{"formula": "TaSbO5", "sg": "I4mm", "xc": "HSE06@PBE", "calculated bandgap [eV]": 3.90}
{"formula": "titanium orthosilicate (TiSiO4)", "sg": "P63mc", "case": "under biaxial strain of +1% in the (0001) plane, other dimensions fixed", "xc": "rigid-ion Morse (force field)", "E(ε) − E(0) [meV/atom]": 2.999, "⟨σ_∥⟩ (tension positive) [GPa]": 2.393}
{"formula": "SnGe2SiO8", "sg": "P3m1", "xc": "rigid-ion Morse (force field)", "volume [Å^3/atom]": 21.6}
{"formula": "NiAs-type PtSn", "sg": "P63/mmc", "experimental value": "a = 4.108, c = 5.45 Å (diffraction), density 13.18 g/cm³ (niggliite, nickeline group)", "xc": "GGA-PBEsol", "unit-cell parameter a [Å]": 4.123, "cell parameter along the c axis [Å]": 5.441, "ρ [g/cm^3]": 13.01, "average nearest-neighbor distance [Å]": 2.731}
{"formula": "Cr2OSe", "sg": "P-4m2", "case": "without spin polarization", "xc": "SCAN", "remark": "doubtful: it includes the strain energy of another functional's geometry", "energy referenced to the state obtained from a ferromagnetic (FM) initial guess [meV per Cr atom]": 1322}
{"formula": "ordered Ga0.5Al0.5As0.5Sb0.5", "sg": "P3m1", "xc": "GGA-PBE", "unit-cell parameter a [Å]": 4.233, "cell parameter along the c axis [Å]": 6.966, "ρ [g/cm^3]": 4.508, "average nearest-neighbor distance [Å]": 2.549, "shortest Sb–neighbor distance in the first coordination shell [Å]": 2.638, "largest Sb–ligand distance in the first coordination shell [Å]": 2.691}
{"formula": "cinnabar-type mercury telluride", "experimental value": "HgTe (F-43m): volume 33.85 Å³/atom (diffraction)", "xc": "PBE+D3", "volume [Å^3/atom]": 30.5}
{"formula": "iron (Fe)", "sg": "Im-3m", "case": "-0.8% (001) biaxial strain", "experimental value": "unstrained Fe (bcc, Im-3m): saturation moment per atom 2.2 μB", "xc": "LDA", "magnetic moment [μB/atom]": 1.97}
{"formula": "ordered PtGe0.125Si0.875", "sg": "Pm", "xc": "SevenNet-l3i5 (machine-learned potential)", "E_form [eV atom⁻¹]": -0.66}
{"formula": "Sr3Ti2ZrO9", "sg": "P4/mmm", "xc": "rigid-ion Morse (force field)", "volume [Å^3/atom]": 12.9}
{"formula": "indium monosulfide (InS)", "case": "sheet, biaxial in-plane strain ε = -1%", "xc": "PW91", "conduction-band effective mass [m_e]": 0.41}
{"formula": "Ge5SiN8", "sg": "F-43m", "xc": "GGA-PBE", "orientationally averaged effective hole mass (harmonic average) [m_e]": 0.704, "arithmetic mean of the Voigt and Reuss shear moduli [GPa]": 171.9, "polycrystalline Young's modulus (Hill) [GPa]": 412.1, "C11 [GPa]": 378.4, "C12 [GPa]": 152.8}
{"formula": "Pt5TlSi", "sg": "P4/mmm", "case": "+1.5% biaxial strain in the (001) plane", "xc": "GGA-PBE", "D(E) averaged from about 0.2 eV below to about 0.2 eV above E_F [states/eV per atom]": 0.521}
{"formula": "calcium magnesium copper oxide CaMgCuO3", "sg": "Imm2", "case": "at 12 GPa", "xc": "RPBE+D3", "D(E) averaged from about 0.2 eV below to about 0.2 eV above E_F [states/eV per atom]": 0.115}
{"formula": "ordered TiSi0.5Ge0.5", "sg": "Pmmm", "xc": "GGA-PBE", "lowest zone-center optical phonon frequency (negative if imaginary) [cm⁻¹]": 83.96}
{"formula": "ordered Sc0.4Ga0.2Al0.4N", "sg": "C2/m", "xc": "mBJ", "conduction-band effective mass [m_e]": 0.59}
{"formula": "W3TaSi8", "sg": "P2/m", "xc": "PET-OMAD-S (machine-learned potential)", "incompressibility [GPa]": 205}
{"formula": "NiCu2Ag intermetallic", "sg": "P4/mmm", "case": "lattice parameters set to NiCu2Zn values", "xc": "GGA-PBE", "average nearest-neighbor distance [Å]": 2.549, "mean bond length between the Ag site and its 12 nearest neighbours [Å]": 2.574}
{"formula": "GeO4Ti", "sg": "Cmmm", "case": "lattice parameters set to GeSiO4 values", "xc": "MS2", "calculated bandgap [eV]": 2.00}
{"formula": "γ-titanium aluminide", "sg": "P4/mmm", "experimental value": "TiAl (L1_0, P4/mmm): Young's modulus 173 GPa (298 K); TiAl (γ, P4/mmm): shear modulus 75.7 GPa (298 K)", "xc": "GGA-PBEsol", "D(E) averaged from about 0.2 eV below to about 0.2 eV above E_F [states/eV per atom]": 0.928, "average Fermi velocity [10⁵ m/s]": 3.607, "arithmetic mean of the Voigt and Reuss shear moduli [GPa]": 72.21, "polycrystalline Young's modulus (Hill) [GPa]": 180.6, "C11 [GPa]": 207.9, "C12 [GPa]": 63.32}
{"formula": "kochkarite (Bi4PbTe7)", "sg": "P-3m1", "experimental value": "electron mass 0.29 m_e (298 K, effective carrier mass, strongly degenerate n-type, plasma-edge reflectivity)", "xc": "PBE+D3(BJ)", "conduction-band effective mass [m_e]": 0.11}
{"formula": "GeSi5", "sg": "C2/m", "xc": "LDA", "remark": "doubtful: the gap is so narrow that the bands may be inverted", "conduction-band effective mass [m_e]": 0.27}
{"formula": "MnFe2", "sg": "P-3m1", "case": "-0.75% biaxial strain in the (0001) plane", "xc": "GGA-PBE", "D(E) averaged from about 0.2 eV below to about 0.2 eV above E_F [states/eV per atom]": 1.230, "average Fermi velocity [10⁵ m/s]": 2.766, "DOS spin polarization near E_F [%]": 52.00, "largest atomic spin magnetic moment [μB]": 2.066, "E(ε) − E(0) [meV/atom]": 1.975, "⟨σ_∥⟩ (tension positive) [GPa]": -3.449}
{"formula": "RuNiGa2", "sg": "P4/mmm", "xc": "LDA", "Debye temperature from elastic constants [K]": 425.0}